In<sub>4</sub>SSe [C2/m, #12] | r2SCAN+SOC | volume: 26.5 A^3/atom
AsInPt<sub>5</sub> [P4/mmm, #123] | GGA-PBEsol | volume: 16.2 A^3/atom
AsCaMgPSr [Cmc2<sub>1</sub>, #36] | GGA-PBEsol | volume: 24.9 A^3/atom
AgY<sub>3</sub>Zn<sub>2</sub> [P4/mmm, #123] | PET-MAD-S 1.6 (machine-learned potential) | volume: 23.1 A^3/atom
Be<sub>2</sub>N<sub>3</sub>P [Cmc2<sub>1</sub>, #36] | DFT-LDA | volume: 7.7 A^3/atom
Cd<sub>3</sub>O<sub>4</sub>Zn [Cmmm, #65] | r²SCAN | volume: 12.4 A^3/atom
Ni5Al3 [Im-3m] | r2SCAN+rVV10 | volume: 11.3 A^3/atom
NiPd<sub>5</sub>V<sub>2</sub> [I4/mmm, #139] | r²SCAN (remark: doubtful) | volume: 14.1 A^3/atom
Ge<sub>2</sub>NSc<sub>2</sub>Y<sub>2</sub> [I4/mmm, #139] | DFT-LDA | volume: 18.9 A^3/atom
Co<sub>4</sub>Ir<sub>3</sub>Ni [C222, #21] | optPBE-vdW | volume: 12.4 A^3/atom
S<sub>3</sub>W [Im-3, #204] | GGA-PBEsol | volume: 18.3 A^3/atom
AlTa<sub>2</sub>Zn [Amm2, #38], (001) in-plane biaxial strain of +3% | PET-MAD-S 1.6 (machine-learned potential) | volume: 16.7 A^3/atom
Ba<sub>3</sub>O<sub>9</sub>PbZr<sub>2</sub> [P-3m1, #164] | vdW-DF3-opt2 | volume: 15.2 A^3/atom
HfSe<sub>2</sub>Te<sub>2</sub>V [P-3m1, #164] | r2SCAN+D3(BJ) | volume: 24.9 A^3/atom
Ga<sub>6</sub>La [P4/mmm, #123] | r2SCAN+SOC | volume: 20.3 A^3/atom
CsLiO<sub>2</sub>Zn [P3m1, #156] | LAK | volume: 15.4 A^3/atom
CsKSSb<sub>2</sub>Se<sub>3</sub> [P1, #1], (001) in-plane biaxial strain of -0.75% | r²SCAN | volume: 36.5 A^3/atom
AlLu<sub>2</sub>Ni<sub>2</sub> [Immm, #71] | GGA-PBEsol | volume: 17.1 A^3/atom
CdCu<sub>2</sub>SSe<sub>3</sub>Si [Cm, #8], +0.8% [100] uniaxial strain | TM | volume: 21.2 A^3/atom
BiFO [P3m1, #156] | vdW-DF3-opt2 | volume: 16.9 A^3/atom; vs lab value: BiFO (P4/nmm): volume = 14.66 Å³/atom (diffraction)
B19 PtTi [Pmma, #51], (001) in-plane biaxial strain of +2% | EAM (force field) | volume: 16.5 A^3/atom; vs lab value: unstrained PtTi (Pm-3m): volume = 16.26 Å³/atom (diffraction)
beta-AlNi, +2% [110] uniaxial strain | GGA-PBEsol | volume: 11.8 A^3/atom; vs lab value: unstrained AlNi (Pm-3m): volume = 11.96 Å³/atom (diffraction)
Cl<sub>6</sub>Cs<sub>2</sub>Pd [Fm-3m, #225] | GGA-PBEsol | volume: 29.2 A^3/atom
GeO<sub>4</sub>Si [P1, #1], P = 2 GPa | GGA-PBEsol | volume: 12.3 A^3/atom
SSe<sub>3</sub>Sn<sub>6</sub>Te<sub>2</sub> [Pmm2, #25] | r²SCAN | volume: 29.0 A^3/atom
AlTiZn [P-6m2, #187] | GGA-PBEsol | volume: 15.1 A^3/atom
NiTeO [P4/nmm] | r²SCAN | volume: 17.7 A^3/atom
CsNa2YCl6 [R3] | GGA-PBEsol | volume: 29.1 A^3/atom
O<sub>4</sub>Sc<sub>2</sub>Sr [P2<sub>1</sub>/m, #11] | AM05 | volume: 13.7 A^3/atom
LiNa<sub>7</sub>S<sub>4</sub> [Pm, #6] | HSE | volume: 20.2 A^3/atom
ScZn2 [P-3m1] | WC | volume: 16.0 A^3/atom
Sc4Pt4Bi3Sb [P-43m] | BEEF-vdW | volume: 23.3 A^3/atom